Q: What does DFT (PBEsol) give for orthorhombic Sr₃LaRuZnO₈ (space group Amm2) (+1.6% biaxial strain in the (100) plane, other dimensions held)?
A: The net magnetization is 0.21 μB/atom.

Q: What does DFT (r2SCAN) give for monoclinic Sr₂HfRuO₆ (space group C2/m) (at 10 GPa)?
A: The net magnetization is 0.20 μB/atom.

Task: estimate the r2SCAN+D3(BJ) result for monoclinic C₁₆H₂₈CuN₂O₂ (space group C2/c) (-0.75% biaxial strain in the (100) plane).
Answer: net magnetization 0.02 μB/atom

Q: What does DFT (PBEsol) give for rhombohedral PdNiF₆ (space group R3̄) (spins up-down-up-down)?
A: The net magnetization is 0.00 μB/atom.
As measured, PdNiF6 (LiSbF6 type, R-3) has a saturation moment per atom of 0.177 μB (4.2 K, magnetization vs 1/H).

Task: estimate the DFT (LDA) result for trigonal Cr₂BiTe₆ (space group P3̄1m) (spins alternating (0001) planes).
Answer: net magnetization 0.00 μB/atom

Task: estimate the DFT (PBEsol) result for tetragonal SmB₅C (space group P4mm) (+1% biaxial strain in the (001) plane).
Answer: net magnetization 0.85 μB/atom

Q: What does hybrid DFT (HSE06) give for cubic Sr₂LuFeO₆ (space group Fm3̄m) (+2% biaxial strain in the (001) plane) (remark: not the ground state)?
A: The net magnetization is 0.30 μB/atom.

Q: What does rev-vdW-DF2 give for tetragonal CoPtPd₂ (space group I4̄m2)?
A: The net magnetization is 0.72 μB/atom.

Q: What does hybrid DFT (HSE06) give for tetragonal Co₄Pt₅Cu (space group P4/mmm) (+2% biaxial strain in the (001) plane)?
A: The net magnetization is 1.03 μB/atom.

Q: What does DFT (PBEsol) give for Sc3Mn2PtGe3 (space group Amm2) (spins ferromagnetic)?
A: The net magnetization is 0.42 μB/atom.

Task: estimate the DFT (LDA) result for trigonal CoNiCu (space group P3m1) (at 4 GPa).
Answer: net magnetization 0.65 μB/atom

Q: What does DFT (PBEsol) give for rhombohedral Cr₂Ni₂C (space group R3̄m) (on the lattice of Cr2Rh2C)?
A: The net magnetization is 0.20 μB/atom.

Q: What does HISS give for monoclinic Co₃RuAg₆Cu₆ (space group Pm) (+0.5% uniaxial strain along [100])?
A: The net magnetization is 0.50 μB/atom.

Task: estimate the PBEsol+SOC result for hexagonal SrMn₂Al₉ (space group P6/mmm).
Answer: net magnetization 0.25 μB/atom

Q: What does r2SCAN-L give for trigonal VNb₂S₃Se₃ (space group P3m1) (on the lattice of TaNb2S3Se3)?
A: The net magnetization is 0.13 μB/atom.

Q: What does hybrid DFT (HSE06) give for Cu2CrSiSe4 (space group Pmn21)?
A: The net magnetization is 0.50 μB/atom.

Q: What does DFT (LDA) give for tetragonal FeIr₆Cu (space group P4/mmm) (-2.4% uniaxial strain along [110])?
A: The net magnetization is 0.00 μB/atom.

Task: estimate the PBEsol+SOC result for monoclinic CoTi₂Se₄ (space group C2/m).
Answer: net magnetization 0.06 μB/atom

Task: estimate the sX-LDA result for rhombohedral SrFeBi₂O₆ (space group R3) (spins parallel).
Answer: net magnetization 0.40 μB/atom

Task: estimate the DFT (PBEsol) result for tetragonal Hf₂CoN₂ (space group I4/mmm) (remark: doubtful).
Answer: net magnetization 0.04 μB/atom

Task: estimate the rMS-RPBEl result for CoAgPtNiAl4 (space group Pmmm).
Answer: net magnetization 0.14 μB/atom

Task: estimate the BEEF-vdW result for rhombohedral ScCoF₆ (space group R3̄).
Answer: net magnetization 0.50 μB/atom

Task: estimate the DFT (r2SCAN) result for PtPdNi5 (space group Imm2).
Answer: net magnetization 0.64 μB/atom

Task: estimate the AM05+U result for cubic ScNiSb (space group F4̄3m) (on the lattice of LuNiSb).
Answer: net magnetization 0.00 μB/atom

Task: estimate the TASK result for trigonal PbNi₂Cl₆ (space group P3̄1m).
Answer: net magnetization 0.44 μB/atom

Q: What does HSEsol give for UAuSb2 (space group P4/nmm)?
A: The net magnetization is 0.00 μB/atom.
Experiment gives it a saturation moment per atom of 0.2 μB (1.9 K, spontaneous magnetization).

Q: What does r2SCAN+rVV10 give for Ta2VSnSe8 (space group P3m1)?
A: The net magnetization is 0.10 μB/atom.

Task: estimate the optB86b-vdW result for trigonal IrNi₄Ag (space group P3m1).
Answer: net magnetization 0.46 μB/atom

Task: estimate the rVV10 result for B2 CoFe (space group Pm3̄m) (+1.6% uniaxial strain along [001]).
Answer: net magnetization 2.25 μB/atom
In the lab, unstrained CoFe (CsCl type (B2), Pm-3m) shows a saturation moment per atom of 2.35 μB (atomically ordered).

Task: estimate the DFT (LDA) result for SrVCoP2 (space group I-4m2).
Answer: net magnetization 0.06 μB/atom

Q: What does DFT (r2SCAN) give for tetragonal Fe₇Pt (space group I4/mmm)?
A: The net magnetization is 2.48 μB/atom.

Q: What does optB88-vdW give for Co2Ni2Cu3 (space group Imm2) (at 4 GPa)?
A: The net magnetization is 0.57 μB/atom.